Computed values

At the evGW0@r2SCAN level, B$_2$Ba$_2$CdO$_6$ (No. 12) (+2% uniaxial strain along [010]) shows a theoretical minimum direct band gap of 5.629 eV. At the DFT (r2SCAN) level, Ca$_2$Mg$_4$S$_5$Te (No. 12) shows a harmonic mean of the directional hole effective masses of 0.442 m_0, a G$_H$ of 42.62 GPa, a VRH Young's modulus of 105.1 GPa, a highest zone-center phonon frequency of the computed cell of 361.2 cm⁻¹, an energy of mixing ΔE$_{mix}$ (reference states: CaMg$_2$S$_3$ and CaMg$_2$Te$_3$, both in space group P$\bar{3}$m1) of 39.50 meV atom⁻¹ and a Hill-averaged Poisson ratio of 0.233. According to DFT (LDA), antifluorite Mg$_2$Si has a volume of 20.8 A^3/atom. When Mg2Si (Fm-3m) is measured, the volume is 21.34 Å³/atom (diffraction). According to GW (G0W0@r2SCAN), CsKMg$_4$P$_4$Rb$_2$ (No. 107) (+2% biaxial strain in the (100) plane) has a theoretical minimum direct band gap of 2.488 eV. At the DFT-PBEsol level, Co$_2$Ni$_3$PtSc$_6$ (No. 107) shows an energy of mixing ΔE$_{mix}$ (reference states: Sc$_3$CoNi$_2$ and Sc$_3$CoPt$_2$, both in space group P4/mmm) of -4.781 meV atom⁻¹, a Hill-averaged Poisson ratio of 0.325, an isotropic aggregate V$_P$ of 5.332 km/s, a v$_t$ (polycrystal) of 2.715 km/s and a Θ$_D$ (elastic) of 364.1 K. At the r2SCAN+rVV10 level, Zr2PdSi2 (Immm) shows an electronic DOS in a window of about ±0.2 eV centered on the Fermi energy of 0.565 states/eV per atom. According to DFT (r2SCAN), Au$_2$CuNb$_3$Zn$_6$ (No. 65) (-3.6% uniaxial strain along [010], other dimensions held) has a theoretical E$_g$ of 0.00 eV. At the DFT (r2SCAN) level, Al$_3$InSb$_5$Tl (No. 44) (remark: without LO-TO splitting) shows a maximum zone-center phonon frequency (no LO-TO splitting) of 322 cm⁻¹. At the r2SCAN+D4 level, Sb2S2Te (R-3m) (+0.75% biaxial strain in the (0001) plane) shows a ΔE vs. the undeformed cell of 0.933 meV atom⁻¹ and a ⟨σ$_∥$⟩ (tension positive) of 0.729 GPa. At the DFT-PBEsol level, AgCuGa$_2$Se$_4$ (No. 121) shows a volume of 22.9 A^3/atom. At the DFT-PBEsol level, double antiperovskite I$_2$Na$_6$OS shows an electron band mass of 0.26 m_0. At the MACE-MPA-0 (machine-learned potential) level, Mg2PdO4 (Cmmm) shows a ΔE$_f$ of -1.91 eV atom⁻¹.